[N12] Ag2Ga2SSe3 in C2: volume = 24 Å³/atom
[r2SCAN] InZnAg2 in R3m: volume = 19 Å³/atom
[MACE-MPA-0+D3(BJ) (machine-learned potential)] HOF in P212121, at 2 GPa (remark: doubtful: it relaxed to a cell whose proportions differ from the given one's by over 8%): volume = 9 Å³/atom
[r2SCAN+rVV10] GeO in P4/nmm: volume = 14 Å³/atom
[r2SCAN-L] Ti2S in P-3m1: volume = 16 Å³/atom; vs lab value: Ti2S (Pnnm): volume = 14.72 Å³/atom (diffraction)
[EAM (force field)] Pt2Mo3W3 in P-4m2: volume = 17 Å³/atom
[rVV10] Ir4S3OCl4 in P3m1: volume = 19 Å³/atom
[PET-OMAD-S (machine-learned potential)] In2Si2O7 in C2/m, -0.8% uniaxial strain along [010]: volume = 12 Å³/atom; vs lab value: unstrained In2Si2O7 (C2/m): volume = 11.89 Å³/atom (300 K, diffraction)
[MS-B86bl] AlInSc2 in P4/mmm: volume = 21 Å³/atom
[r2SCAN] TiCaB4 in P6/mmm: volume = 10 Å³/atom
[PET-OMAD-S (machine-learned potential)] Mg2CaN2 in P-3m1: volume = 13 Å³/atom
[rVV10] InAl3P2SbAs in Amm2, at 6 GPa: volume = 23 Å³/atom
[PET-OMAD-S (machine-learned potential)] TiGeO4 in Cmmm: volume = 10 Å³/atom
[HSE06] Al3RuNb2 in R-3m: volume = 15 Å³/atom
[r2SCAN] WO3 in Pnma: volume = 13 Å³/atom; vs lab value: WO3 (P21/c): volume = 13.24 Å³/atom (diffraction)
[r2SCAN] InY3Mg2 in P-3m1: volume = 27 Å³/atom
[LDA] K2GeF6 in Fm-3m: volume = 14 Å³/atom; vs lab value: K2GeF6 (P-3m1): volume = 14.13 Å³/atom (diffraction)
[PBEsol] K3Ca2F7 in I4/mmm: volume = 18 Å³/atom
[optB86b-vdW] Ge2N2O in Cmc21: volume = 14 Å³/atom; vs lab value: volume = 13.68 Å³/atom (diffraction)
[PBEsol] rock-salt GaN, +2% uniaxial strain along [001]: volume = 9 Å³/atom; vs lab value: unstrained GaN (P63mc): volume = 11.52 Å³/atom (diffraction)
[HSE06] Gd6TeO12 in R-3: volume = 14 Å³/atom
[r2SCAN] AuAlS2 in I-42d: volume = 21 Å³/atom
[PET-OMat-S (machine-learned potential)] CoRuZrSc in F-43m: volume = 16 Å³/atom
[PET-OMat-S (machine-learned potential)] GaCd2PN4 in Pmn21: volume = 13 Å³/atom
[CHGNet 0.3.0 (machine-learned potential)] Ga5N3As2 in R3m (remark: doubtful: it relaxed to a cell whose proportions differ from the given one's by over 8%): volume = 15 Å³/atom
[PBEsol] LiGaSeS in I212121, +0.75% biaxial strain in the (001) plane: volume = 21 Å³/atom
[r2SCAN] Zn2CdMgSe4 in I-42m: volume = 25 Å³/atom
[PBEsol] GaInNAs in R3m: volume = 19 Å³/atom
[PET-OMAD-S (machine-learned potential)] Al2TaHf in Cmmm: volume = 17 Å³/atom
[PET-OMAD-S (machine-learned potential)] rhombohedral KIO3: volume = 17 Å³/atom; vs lab value: KIO3 (P1): volume = 17.78 Å³/atom (diffraction)
[TM] Pt3YP in P4mm: volume = 17 Å³/atom
[HSE06] Pd4TeSe7 in P3m1: volume = 21 Å³/atom